Calculations on LaAuS2 in C2/m with HSE yield a calculated band gap Eg of 2.53 eV.
With MS-PBEl, we obtain for triclinic MgGa2S3Se in P1 (remark: doubtful: the cell isn't fully relaxed) a formation energy from the elements of -0.88 eV atom⁻¹.
With r²SCAN, we obtain for monoclinic Pb2MgSnSe4 in P2/m an a of 7.307 Å, a b of 4.216 Å, a lattice parameter c of 7.357 Å, a mass density of 6.775 g/cm^3, a mean nearest-neighbor separation of 2.919 Å and a cell angle beta (conventional cell) of 109.2 degrees.
Calculations on tetragonal Mg2ScGe in P4/mmm with r²SCAN yield an atomic volume of 19.4 Å3/atom.
Calculations on rhombohedral Nb2W5 in R-3m ((0001) in-plane biaxial strain of +1%) with LDA yield a DOS near EF (about ±0.2 eV) of 0.399 states/eV per atom.
With r²SCAN, we obtain for tetragonal BaMg2Au2 in I4/mmm (remark: without LO-TO splitting) a maximum zone-center phonon frequency (no LO-TO splitting) of 257 cm⁻¹.
With EV93, we obtain for B2NP in Pmn21 (at 12 GPa) a calculated minimum direct energy gap of 0.782 eV.
With ωB97X, we obtain for KCoSe2 in R3m a calculated minimum direct energy gap of 6.360 eV.
Calculations on Ni3C in R-3c (+1% biaxial strain in the (10-10) plane) with SG4 yield an atomic volume of 9.6 Å3/atom.
With BLYP, we obtain for tetragonal Pb4CdS5 in I4/m a formation energy from the elements of -0.57 eV atom⁻¹.
Calculations on orthorhombic KLi5H4At2 in C222 with HSE yield a calculated minimum direct energy gap of 4.308 eV.
Calculations on triclinic Ca2LaRuO6 in P-1 (using the Ba2LaRuO6 cell parameters) with r²SCAN yield a mean nearest-neighbor separation of 2.146 Å and a ⟨d⟩ from the Ca site to its 12 NNs of 3.005 Å.
With r2SCAN+D3(BJ), we obtain for rhombohedral niobium disulfide in R-3m ((0001) in-plane biaxial strain of -1.5%) an out-of-plane strain normal to (0001) of 0.604 %.
Calculations on trirutile zinc tantalate (uniaxially strained by -3% along [001]) with r2SCAN+D3(BJ) yield a mean electronic dielectric constant ε∞ of 5.077, an orientationally averaged refractive index in the long-wavelength limit of 2.253 and a birefringence (ne − no) of 0.062.
Calculations on cubic MnGa4 in Im-3m ((001) in-plane biaxial strain of +2%) with LDA yield a net magnetic moment μ of 0.00 μB/atom.
With r²SCAN, we obtain for tetragonal LiBa2SbO in P4/mmm a mass density of 5.082 g/cm^3, a mean nearest-neighbor separation of 2.727 Å, an a of 5.448 Å, a lattice parameter c of 4.617 Å and a ⟨d⟩ from the Li site to its 2 NNs of 2.308 Å.
Calculations on orthorhombic SrCaZnAs2 in Cmc21 with HSE yield an atomic volume of 25.3 Å3/atom.
With HSE, we obtain for 2-manganese tetraphosphide (+2% biaxial strain in (010), no Poisson relaxation) a lowest zone-center optical phonon frequency (negative if imaginary) of 176.1 cm⁻¹.
With GGA-PBEsol, we obtain for tetragonal CaPd2Sn in P4/mmm (remark: without LO-TO splitting) a maximum zone-center phonon frequency (no LO-TO splitting) of 223 cm⁻¹.
With r²SCAN, we obtain for orthorhombic AuAgIn3Sn in Pmm2 (under 1.5 GPa pressure) a lowest zone-center optical phonon frequency (negative if imaginary) of 48.98 cm⁻¹.
Calculations on monoclinic GeSi2C3 in Cm ((001) in-plane biaxial strain of -1%) with r²SCAN yield a calculated band gap Eg of 0.58 eV.
With r²SCAN, we obtain for rhombohedral Ba2AgAs in R-3m an atomic volume of 40.0 Å3/atom.
Calculations on tetragonal Zn2OS in I-42d ((100) in-plane biaxial strain of -1.2%) with GGA-PBEsol yield an E(ε) − E(0) of 1.668 meV/atom and a mean biaxial stress (tension positive) of -1.202 GPa.
With GGA-PBEsol, we obtain for tetragonal LuPt2Si2 in I4/mmm an atomic volume of 16.5 Å3/atom. In experiments on it, the volume is 16.67 Å³/atom (diffraction).